DFT results

Ca3Ga5 (space group P21/m), Si substituting for Ga (site 1 of 3), 1 in 20
functional: r²SCAN
lattice constant a: 4.454 Å
unit-cell edge length b: 14.85 Å
c-axis lattice parameter: 5.772 Å
average nearest-neighbor distance at the 2-coordinate dopant site: 2.560 Å
relative change in volume per atom: -0.541 %

CuNiTi₄ (space group P4/mmm), Zn atom occupying a Ni lattice site (Zn_Ni), 1 in 4
functional: r²SCAN
lattice constant a: 2.922 Å
c-axis lattice parameter: 10.57 Å
average nearest-neighbor distance at the 8-coordinate dopant site: 2.674 Å
relative change in volume per atom: 1.331 %

CsTlZn2Sb2 (space group P-3m1)
functional: HSE06
lattice constant a: 4.565 Å
c-axis lattice parameter: 11.09 Å
volumetric mass density: 5.907 g/cc
average distance from each atom to its closest neighbor: 3.021 Å
shortest interatomic distance: 2.638 Å

CuTa₄Te₄Se₄ (space group I4̄m2), Ru atom occupying a Ta lattice site (Ru_Ta), 1 in 8
functional: PBEsol
lattice constant a: 7.551 Å
c-axis lattice parameter: 10.63 Å
average nearest-neighbor distance at the 3-coordinate dopant site: 2.520 Å
relative change in volume per atom: -1.677 %

Sb₂Te₃ (antimony telluride) (space group Fdd2), Pb atom occupying a Sb lattice site (Pb_Sb), 1 in 12
functional: r²SCAN
remark: doubtful: the cells may differ in a second way, such as a distortion that only some of them made, so their differences needn't come from the stated change
lattice constant a: 13.33 Å
unit-cell edge length b: 14.15 Å
c-axis lattice parameter: 7.617 Å
average nearest-neighbor distance at the 6-coordinate dopant site: 3.258 Å
relative change in volume per atom: 0.410 %

Sn₃In₃Se₈ (space group R3̄m), Te atom occupying a Se lattice site (Te_Se) (next to 1 In and 3 Sn), 1 in 16
functional: r²SCAN
lattice constant a: 8.156 Å
c-axis lattice parameter: 21.29 Å
average nearest-neighbor distance at the 4-coordinate dopant site: 2.968 Å
relative change in volume per atom: 1.185 %

theta-tantalum nitride (space group P6̄m2), H atom occupying a N lattice site (H_N), 12.5% H
functional: r²SCAN
lattice constant a: 2.927 Å
c-axis lattice parameter: 2.912 Å
average nearest-neighbor distance at the 6-coordinate dopant site: 2.245 Å
relative change in volume per atom: 0.355 %

ordered Mg₀.₅Cd₀.₅S (space group Cm)
functional: HSE06
lattice constant a: 13.54 Å
unit-cell edge length b: 4.086 Å
c-axis lattice parameter: 7.055 Å
volumetric mass density: 3.472 g/cc
average distance from each atom to its closest neighbor: 2.472 Å
β angle of the conventional unit cell: 100.1 degrees

Al₂TiCl₈ (space group C2/c)
functional: r2SCAN+D3(BJ)
lattice constant a: 17.04 Å
unit-cell edge length b: 7.502 Å
c-axis lattice parameter: 11.76 Å

Mg2BeRh5B2 (space group P4/mbm), C substituting for B, 1 in 8
functional: PBEsol
lattice constant a: 9.111 Å
c-axis lattice parameter: 2.847 Å
average nearest-neighbor distance at the 6-coordinate dopant site: 2.119 Å
relative change in volume per atom: -0.201 %

GaNi₂Y₂ (space group Immm)
functional: r²SCAN
lattice constant a: 4.171 Å
unit-cell edge length b: 5.324 Å
c-axis lattice parameter: 8.267 Å
volumetric mass density: 6.601 g/cc
average distance from each atom to its closest neighbor: 2.636 Å
shortest interatomic distance: 2.480 Å

Pt₅MnP (space group P4/mmm)
functional: PBEsol
lattice constant a: 3.892 Å
c-axis lattice parameter: 6.847 Å
volumetric mass density: 16.99 g/cc
average distance from each atom to its closest neighbor: 2.517 Å
average bond length from P to its 8 closest atoms: 2.423 Å
measured: a = 3.897, c = 6.932 Å (single crystal, 300 K, single-crystal XRD)

Sb₂Se₃ (antimony selenide) (space group P2₁/m)
functional: r²SCAN
lattice constant a: 6.795 Å
unit-cell edge length b: 4.024 Å
c-axis lattice parameter: 10.99 Å

Co4N (space group Pm-3m), Ir substituting for Co (12-fold site), 1 in 32
functional: r²SCAN
lattice constant a: 3.714 Å
average nearest-neighbor distance at the 12-coordinate dopant site: 2.626 Å
relative change in volume per atom: 0.769 %

CuHg2BS4 (space group I-4)
functional: r²SCAN
lattice constant a: 5.496 Å
c-axis lattice parameter: 10.18 Å

AlNbZrC (space group P6₃mc), Ta atom occupying a Nb lattice site (Ta_Nb), 1 in 8
functional: r²SCAN
lattice constant a: 3.191 Å
c-axis lattice parameter: 14.33 Å
average nearest-neighbor distance at the 3-coordinate dopant site: 2.179 Å
relative change in volume per atom: -0.134 %

Cu₂SrBaSi₂, slab model of the (112̄0) surface, about 8 Å thick
functional: PBEsol
lattice constant a: 7.094 Å
unit-cell edge length b: 9.506 Å
average distance from each atom to its closest neighbor: 2.585 Å
out-of-plane distance between the outermost atoms: 6.553 Å

hexagonal nickel nitride, P atom occupying a N lattice site (P_N), 16.7% P
functional: r²SCAN
lattice constant a: 4.667 Å
c-axis lattice parameter: 4.247 Å
average nearest-neighbor distance at the 6-coordinate dopant site: 2.061 Å
relative change in volume per atom: 4.343 %

AgAu (space group P6̄m2), Cd atom occupying an Au lattice site (Cd_Au), 12.5% Cd
functional: r²SCAN
lattice constant a: 2.905 Å
c-axis lattice parameter: 4.804 Å
average nearest-neighbor distance at the 12-coordinate dopant site: 2.925 Å
relative change in volume per atom: 0.903 %

SrScSb (space group P4/nmm)
functional: PBEsol
lattice constant a: 4.522 Å
c-axis lattice parameter: 8.544 Å

beta-manganese monoboride
functional: PBEsol
lattice constant a: 5.363 Å
unit-cell edge length b: 2.963 Å
c-axis lattice parameter: 4.071 Å
volumetric mass density: 6.752 g/cc
average distance from each atom to its closest neighbor: 1.969 Å
average bond length from Mn to its 7 closest atoms: 2.154 Å
measured: a = 5.539, b = 2.962, c = 4.127 Å (single crystal, 295 K, single-crystal X-ray diffraction, on the paper's own axes), density = 6.45 g/cm³ (FeB type, directly measured, not X-ray, direct density measurement)

Al₄TaHf (space group F4̄3m)
functional: r²SCAN
lattice constant a: 7.305 Å

AuIrTi₄ (space group P4/mmm)
functional: r²SCAN
lattice constant a: 3.036 Å
c-axis lattice parameter: 10.54 Å
volumetric mass density: 9.922 g/cc
average distance from each atom to its closest neighbor: 2.749 Å
average bond length from Au to its 12 closest atoms: 2.908 Å

A15 niobium-germanium, Li atom occupying a Nb lattice site (Li_Nb), 1 in 24
functional: r²SCAN
lattice constant a: 5.139 Å
average nearest-neighbor distance at the 14-coordinate dopant site: 3.011 Å
relative change in volume per atom: -0.475 %

ordered Sn₀.₅Ge₀.₅Se (space group P3m1)
functional: r²SCAN
lattice constant a: 4.062 Å
c-axis lattice parameter: 21.66 Å

cubic dicalcium stannide
functional: r²SCAN
lattice constant a: 7.544 Å

Sn₂Zn₂P₃Sb (space group C2)
functional: r²SCAN
lattice constant a: 13.00 Å
unit-cell edge length b: 5.811 Å
c-axis lattice parameter: 5.822 Å

Zn₃NiZr₄ (space group P4/mmm), Cu atom occupying a Zn lattice site (Cu_Zn) (site 2 of 2), 1 in 12
functional: r²SCAN
lattice constant a: 3.276 Å
c-axis lattice parameter: 13.23 Å
average nearest-neighbor distance at the 8-coordinate dopant site: 2.842 Å
relative change in volume per atom: -0.378 %

2H-niobium disulfide (space group P6₃/mmc), C atom occupying a S lattice site (C_S), 1 in 16
functional: rVV10
lattice constant a: 3.389 Å
c-axis lattice parameter: 11.99 Å
average nearest-neighbor distance at the 3-coordinate dopant site: 2.028 Å
relative change in volume per atom: 0.615 %

Au12Ge (space group Im-3), Cu substituting for Au, 4.17% Cu
functional: r²SCAN
lattice constant a: 7.719 Å
average nearest-neighbor distance at the 11-coordinate dopant site: 2.816 Å
relative change in volume per atom: -1.133 %

Sn₂AuPdSr (space group Cmme), Sb atom occupying a Sn lattice site (Sb_Sn) (4-fold site), 1 in 12
functional: r²SCAN
lattice constant a: 6.670 Å
unit-cell edge length b: 6.665 Å
c-axis lattice parameter: 10.85 Å
average nearest-neighbor distance at the 4-coordinate dopant site: 2.701 Å
relative change in volume per atom: 0.208 %

TeS2 (space group C2)
functional: HSE06+D3
lattice constant a: 8.444 Å
unit-cell edge length b: 4.361 Å
c-axis lattice parameter: 4.814 Å
volumetric mass density: 3.592 g/cc
average distance from each atom to its closest neighbor: 2.176 Å
β angle of the conventional unit cell: 90.29 degrees